Simulation summary

PBEsol run on cubic perovskite SrRuO3 finished: V/N = 11.9 A^3/atom; vs measured: SrRuO3 (Pnma): volume = 12.08 Å³/atom (diffraction)